Simulation summary

hexagonal gallium mononitride, (10-10) face, d_slab = 5.5 Å / GGA-PBE / electron affinity (EA): 3.74 eV [measured: electron affinity = 4.06 eV ((10-10) face, scanning tunnelling spectroscopy in vacuum)]
wurtzite GaAs (P63mc), (10-10) surface, 13.8 Å film / rSCAN / electron affinity (EA): 3.99 eV [measured: GaAs (F-43m): electron affinity = 4.07 eV (300 K)]
Mo₂STe₃ (Pmc2₁, No. 26), two-dimensional structure, 1-layer-thick film / HSE06@PBE (remark: doubtful) / electron affinity (EA): 3.18 eV
CdSn5O6 (Pmm2), sheet, 1 layer / r²SCAN (remark: doubtful) / electron affinity (EA): 3.21 eV
LiCuO (I4/mmm), (110) surface, 6.0 Å film / RPBE / electron affinity (EA): 2.07 eV
Sn₅S₇Se₃ (Cm, No. 8), two-dimensional structure, 1-layer-thick film / PBE+D3(BJ) (remark: doubtful) / electron affinity (EA): 5.22 eV
WSTe (Cm), sheet, 1 layer / PBE+D3(BJ) (remark: doubtful) / electron affinity (EA): 3.70 eV
CrTaO₄ (chromium(III) tantalate) (I4₁md, No. 109), (1 1 0) face, d_slab = 7.0 Å / HSE / electron affinity (EA): 4.54 eV